Computed values

[RPBE] NbCoSi (Pnma) (remark: −1.75 eV on another face): RPBE-calculated nitrogen adsorption energy ΔE_N* = -0.88 eV
[r²SCAN] L12 FePt3 (Pm-3m), (111) surface: γ_surf = 1.88 J/m2
[r²SCAN] Ni2InSb (P-6m2): rigidity modulus = 52 GPa, Young's modulus of elasticity = 137 GPa
[r²SCAN+U] Bi2ThO5 (C2/m): formation energy from the elements = -2.42 eV per atom
[r²SCAN] PbPa2O6 (Immm): net spin moment = 0.00 μ_B/atom
[r²SCAN+rVV10] LiZnBeAlSe4 (Pc), (100) surface: γ_surf = 0.57 J/m2
[HSE06, as a correction to r²SCAN] Sr4La2Bi2Zn3NiTa4O24(0 1 0) surface (P-1), against: InP: E_vac − E_VBM (HSE06) = 5.36 eV, electron affinity χ calculated with HSE06 = 0.66 eV
[r²SCAN+U] Cu2Be3O5(1 0 1) surface (I-4m2) (remark: may be polar): γ_surf = 1.42 J/m2
[r²SCAN+rVV10] Pd2CuAg (P4/mmm): ρ = 11.07 g/cm³, decomposition energy ΔEd (compound minus competing phases) = 14 meV per atom, cohesive energy of the solid = 4.13 eV per atom, density of states at the Fermi level = 0.46 per eV per atom
[r²SCAN] KTh2Te2Se (P-3m1): ρ = 7.02 g/cm³, decomposition energy ΔEd (compound minus competing phases) = -32 meV per atom, cohesive energy of the solid = 4.87 eV per atom, density of states at the Fermi level = 0.47 per eV per atom
[r²SCAN+rVV10] GdCuCd7Zn7Te8Se8 (Cm): mean atomic volume = 27.9 Å³ per atom
[r²SCAN] molybdenum(VI) oxide (P212121): mean atomic volume = 14.2 Å³ per atom; vs lab value: MoO3 (Pnma): volume = 12.69 Å³/atom (diffraction)
[HSE] Sm2ZnNiO6 (P21/c) (remark: 4f levels left out): computed energy band gap = 2.44 eV
[HSE06, as a correction to r²SCAN+rVV10] cubic Cs3Sb (Fm-3m), (110) surface: E_vac − E_VBM (HSE06) = 2.10 eV, electron affinity χ of the lowest-energy surface calculated with HSE06 = 0.51 eV; vs lab value: Cs3Sb (Fm-3m): electron affinity = 0.45 eV (film, model fit to photoemission yield); Cs3Sb (phase not stated): ionisation energy = 2.05 eV (intrinsic photoelectric threshold)
[a hybrid's calculation of manganese's light (HSE06 ΔSCF on r²SCAN+U's structure, scaled to measurement)] Ca2LaMg2Ge2O8(AsO4) (I41/acd), ion: Mn2+: Eem(Mn²⁺) = 1.48 eV
[r²SCAN] Cs2CuAsSe4(1 0 0) surface (I-4): γ_surf = 0.19 J/m2
[r²SCAN+rVV10] NaSn6Ge24MoTe32 (R3m): mean atomic volume = 28.2 Å³ per atom
[HSE] K2PaSbO6 (Fm-3m): computed min. direct gap = 5.18 eV, computed electronic band gap Eg with SOC included = 4.95 eV
[RPBE] Rh2NbIn (I4/mmm), (112) surface: RPBE-calculated hydrogen adsorption energy ΔE_H* = -0.42 eV
[r²SCAN] CoPt2Cu (R-3m), (10-14) surface: γ_surf = 1.69 J/m2
[r²SCAN+rVV10] barium monosilicide (Cmcm): γ (most stable face and termination) = 0.40 J/m2, work function ϕ of the energetically favoured termination of the easiest-to-form crystal face = 1.75 eV
[GGA-PBEsol] L12 titanium trialuminide: net spin moment = 0.00 μ_B/atom
[r²SCAN+rVV10] FrCsS (P4/nmm), (101) surface: ionisation energy I at the semilocal level = 2.75 eV, CBM depth below vacuum (semi-local functional) = 0.85 eV
[r²SCAN+D4] SbO2(OH) (P-1): rigidity modulus = 29 GPa, Young's modulus of elasticity = 74 GPa